| Compound | Symmetry | experimental value | Theory | Isotropic shear modulus [GPa] | Isotropic Young's modulus [GPa] | Isotropic Poisson's ratio | Elastic constant C11 [GPa] | Elastic constant C12 [GPa] | Elastic constant C13 [GPa] |
|---|---|---|---|---|---|---|---|---|---|
| epsilon-FeSi | P213 | shear modulus 116.5 GPa (ultrasonic interferometry with synchrotron X-rays), Young's modulus 310 GPa, C11 316.7 GPa (single crystal, 300 K), C12 112.9 GPa (single crystal, 292.8 K, ultrasonic pulse-echo) | r2SCAN+rVV10 | 137 | 336 | 0.223 | 377 | 115 | 115 |
| β-GaS | P6₃/mmc, No. 194 | C11 157 GPa (β, single crystal, Brillouin scattering), C12 33 GPa (295 K, ultrasound), C13 15 GPa (β, single crystal, Brillouin scattering) | HSE06+D3 | 25.4 | 63.3 | 0.244 | 126 | 32.9 | 12.2 |
| monazite EuPO₄ | - | shear modulus 62 GPa (polycrystal), Young's modulus 162 GPa (monazite) | BLYP | 43.7 | 112 | 0.283 | 181 | 51.0 | 59.1 |
| hexagonal VB₂ | - | Young's modulus 510 GPa | revPBE | 235 | 549 | 0.168 | 665 | 116 | 119 |
| Li2B4O7 | I41cd | C11 130.9 GPa (tetragonal), C12 0.5 GPa (single crystal), C13 33.5 GPa (tetragonal (4mm), single crystal) | r2SCAN+rVV10 | 47.6 | 106 | 0.111 | 140 | -5.3 | 27.9 |
| bertrandite (Be₄Si₂O₇(OH)₂) | - | - | PBE+D3 | 75.6 | 167 | 0.104 | 208 | 5.6 | 21.8 |
| Ni2Si | Pnma | Young's modulus 160.88 GPa | r2SCANh | 67.8 | 183 | 0.352 | 192 | 193 | 164 |
| Fe₂SiO₄ | Pnma, No. 62 | shear modulus 50.7 GPa (295 K, Voigt-Reuss-Hill average of measured elastic constants), Young's modulus 141 GPa (296 K, from the bulk modulus and Poisson's ratio measured by Chung), Poisson's ratio 0.332 (295 K, Voigt-Reuss-Hill average of measured elastic constants) | r2SCAN0 | 53.6 | 143 | 0.339 | 184 | 103 | 103 |
| cubic CaF₂ | - | shear modulus 43.1 GPa (273.1 K, Hill average of single-crystal constants), Young's modulus 110 GPa, Poisson's ratio 0.28 (polycrystal, hot forged), C11 164.4 GPa (cubic, single crystal, 298 K), C12 44.62 GPa (single crystal, 295.5 K) | revPBE | 33.8 | 87.1 | 0.288 | 142 | 31.6 | 31.6 |
| Tb3Fe5O12 | Ia-3d | - | revPBE+D3 | 67.0 | 175 | 0.306 | 240 | 105 | 105 |
| Ni₃Si | Pm-3m, No. 221 | Young's modulus 139.3 GPa | optB86b-vdW | 107 | 277 | 0.291 | 322 | 170 | 170 |
| Ti₃GeC₂ | P6₃/mmc, No. 194 | shear modulus 142 GPa, Young's modulus 340 GPa, Poisson's ratio 0.196 (polycrystal, 298 K, resonant ultrasound spectroscopy) | SCAN | 141 | 339 | 0.204 | 384 | 98.1 | 100 |